DFT (PBE) run on orthorhombic Nd2 Tl3 Zn3 in Pmmm, +0.8% equibiaxial strain in (010) finished: magnetic moment per atom = 0.9 μB per atom
DFT (PBEsol) run on SnGeSTe in R3m, -3.6% biaxial strain in the (0001) plane (remark: without LO-TO splitting) finished: highest optical phonon frequency at Γ = 207 cm⁻¹
PET-OMAD-S+D3(BJ) (machine-learned potential) run on Sc6YN7 in R-3m finished: lowest zone-center optical phonon frequency (negative if imaginary) = 96.26 cm⁻¹
RPBE run on monoclinic Al1 Ga3 N4 in Pm finished: CBM effective mass = 0.21 m₀
r2SCAN meta-GGA run on cubic O6 Sn1 Sr2 Zr1 in Fm-3m finished: enthalpy of formation = -3.1 eV atom⁻¹
r2SCAN meta-GGA run on alpha-alane (aluminium hydride), -1.6% equibiaxial strain in (0001) finished: computed smallest valence-to-conduction band gap at the same k-point = 3.272 eV [expt.: unstrained AlH3 (R-3c): optical gap 3.72 eV (powder, UV-vis diffuse reflectance absorption edge)]
DFT (PBE) run on monoclinic O4 Si1 Sn1 in P2 (remark: doubtful: this method may have relaxed the cell to another structure than the given one) finished: cell volume per atom = 15 Å³ per atom
DFT (PBEsol) run on rhombohedral barium nickel vanadate (BaNi2V2O8) in R-3 finished: cell volume per atom = 12 Å³ per atom [expt.: volume 12.55 Å³/atom (diffraction)]
r2SCAN meta-GGA run on cubic Cd1 S2 Zn1 in F-43m finished: energy relative to the ordered P-4m2 structure = 17.72 meV per atom
HSE06@PBE run on orthorhombic Ge1 O8 Si1 Sn2 in Pmmm finished: computed smallest valence-to-conduction band gap at the same k-point = 2.898 eV
DFT (PBEsol) run on 3C-SiC in F-43m, +2.4% uniaxial strain along [001], other dimensions held (remark: without LO-TO splitting) finished: highest optical phonon frequency at Γ = 768 cm⁻¹ [expt.: unstrained SiC (3C (zinc blende), F-43m): highest zone-centre phonon 797.5 cm⁻¹ (292 K, FTIR reflectance)]
PBE+D3(BJ) run on hexagonal Se4 V1 W1 in P-6m2, using the WMoSe4 cell parameters finished: mean NN distance = 2.508 Å, average distance from the V site to its 6 nearest neighbors = 2.481 Å
rev-vdW-DF2 run on WMo3Se8 in Pmm2, +0.75% biaxial strain in the (010) plane finished: directional harmonic mean hole mass ⟨1/mh*⟩⁻¹ = 0.929 m₀, strain energy per atom = 1.406 meV per atom, mean in-plane normal stress in the tension-positive convention = 1.568 GPa
DFT (PBEsol) run on tetragonal manganese(IV) oxide (MnO2) in P4_2/mnm, using the PtO2 cell parameters finished: magnetic moment per atom = 1.0 μB per atom
DFT (PBE) run on TiSi2 in Cmcm, on the lattice of HfSi2 finished: mean NN distance = 2.582 Å, average distance from the Ti site to its 10 nearest neighbors = 2.793 Å
SCAN run on Pt2Ni2GeSi3 in Pm finished: DOS within ~0.2 eV of EF = 0.333 states/eV per atom
RPBE run on rhombohedral C1 O1 Ti1 W1 in R3m finished: enthalpy of formation = -1.0 eV atom⁻¹
MACE-MPA-0 (machine-learned potential) run on orthorhombic Ag3 In3 Sb1 Sn1 in Pmm2, uniaxial ε_[010] = +2.4%, ε⊥ = 0 finished: strain energy per atom = 2.244 meV per atom, σ (uniaxial, tension positive) = 1.137 GPa
DFT (PBE) run on ferroelectric LiNbO3 in R3c, -3% uniaxial strain along [11-20] (remark: doubtful) finished: CBM effective mass = 1.11 m₀
r2SCAN meta-GGA run on rhombohedral C1 N1 Zr2 in R-3m finished: DOS within ~0.2 eV of EF = 0.241 states/eV per atom, average Fermi velocity = 8.503 10⁵ m/s
DFT (PBE) run on monoclinic Al1 Zn1 in Cm, -1% equibiaxial strain in (001) finished: computed bandgap = 0.0 eV
WC run on β-Si3N4 in P63/m finished: computed smallest valence-to-conduction band gap at the same k-point = 4.421 eV [expt.: Si3N4 (c (cubic), Fd-3m): band gap 4.8 eV]
DFT (PBEsol) run on monoclinic Ge1 Ni3 Si3 Ta1 in Pm finished: lattice parameter a = 5.662 Å, b-axis lattice constant = 2.901 Å, c = 6.431 Å, ρ_calc = 8.081 g/cm3, mean NN distance = 2.355 Å, interaxial angle β in the conventional cell = 91.41 °
DFT (PBEsol) run on orthorhombic tin antimonide (SnSb) in Pmna, biaxially strained by -3% in the (001) plane, cell otherwise fixed (remark: doubtful) finished: strain energy per atom = 20.55 meV per atom